* AlAs<sub>2</sub>In<sub>3</sub>Sb<sub>2</sub> [Cmm2], +1% uniaxial strain parallel to [010]: HSE06 V/N 30 Å3/atom
* MgRh3B [P63/mmc]: optB86b-vdW V/N 13 Å3/atom
* NaO [C2/m]: LDA V/N 13 Å3/atom; vs lab value: NaO (P-62m): volume = 12.40 Å³/atom (diffraction)
* S<sub>4</sub>SbY [P2/m]: rVV10 V/N 25 Å3/atom
* LaZn<sub>2</sub> [P6/mmm]: HISS V/N 23 Å3/atom; vs lab value: LaZn2 (Imma): volume = 23.00 Å³/atom (diffraction)
* Mg<sub>4</sub>SnTe<sub>5</sub> [Immm]: PBEsol V/N 27 Å3/atom
* Ga4NAs2P [I-42m]: PBEsol V/N 19 Å3/atom
* CaCl<sub>4</sub>Na<sub>2</sub> [Cmmm]: LAK V/N 25 Å3/atom